Computed values

According to r2SCAN, NaCu2VO4 in C2/c has an elastic shear modulus of 19 GPa and a Young's modulus of 49 GPa.

According to r2SCAN, Lu2HfN3 in P-3m1 has an enthalpy of formation of -2.05 eV/atom.

According to r2SCAN, the (001) surface of Li3CaMgPN4 in P21/m has a specific surface energy of 1.22 J/m².

According to r2SCAN, Eu6TeO12 in R-3 has a theoretical density of 7.48 g/cm^3, an energy relative to the most stable decomposition products of -61 meV atom⁻¹ and an E_coh per atom of 5.44 eV/atom.

According to HSE06, Mg8PtMo15O56 in P1 (remark: the magnetic order is undecided) has a magnetic moment of 0.00 μB per atom.

According to PBEsol, AcCuSb2 in I4/mmm has an elastic shear modulus of 28 GPa and a Young's modulus of 74 GPa.

According to r2SCAN, LaAcCoAlO6 in P4/nmm has a mean atomic volume of 11.2 Å3/atom.

At the HSE06 level, Mg2Ga4O2S5Cl2 in P3m1 shows a theoretical E_gap of 2.45 eV.

According to r2SCAN, Ga(OH)2Cl in Cc has a theoretical density of 3.24 g/cm^3, an energy relative to the most stable decomposition products of 25 meV atom⁻¹ and an E_coh per atom of 3.81 eV/atom.

At the HSE06 level, LaTa3Se6 in P63/mcm shows a theoretical E_gap of 0.70 eV.

Experimentally, Cs2AgBiBr6 (Fm-3m) has a band gap of 2.19 eV (double perovskite, earlier high-pressure experiment). Experimentally, Cs2AgBiBr6 (Fm-3m) has a smallest direct gap of 2.5 eV (film, optical absorption). At the HSE06 level, Cs2AgBiBr6 in Fm-3m shows a theoretical smallest direct band-gap energy Eg,dir of 3.20 eV and a theoretical band-gap energy (incl. SOC) of 1.75 eV.

In the lab, BaTe (Fm-3m) shows a density of 5.13 g/cm³ (298 K). At the HSE06+D3 level, BaTe in Cmcm shows a theoretical smallest direct band-gap energy Eg,dir of 1.86 eV, a theoretical band-gap energy (incl. SOC) of 1.80 eV, a theoretical density of 5.80 g/cm^3 and an energy relative to the most stable decomposition products of 80 meV atom⁻¹.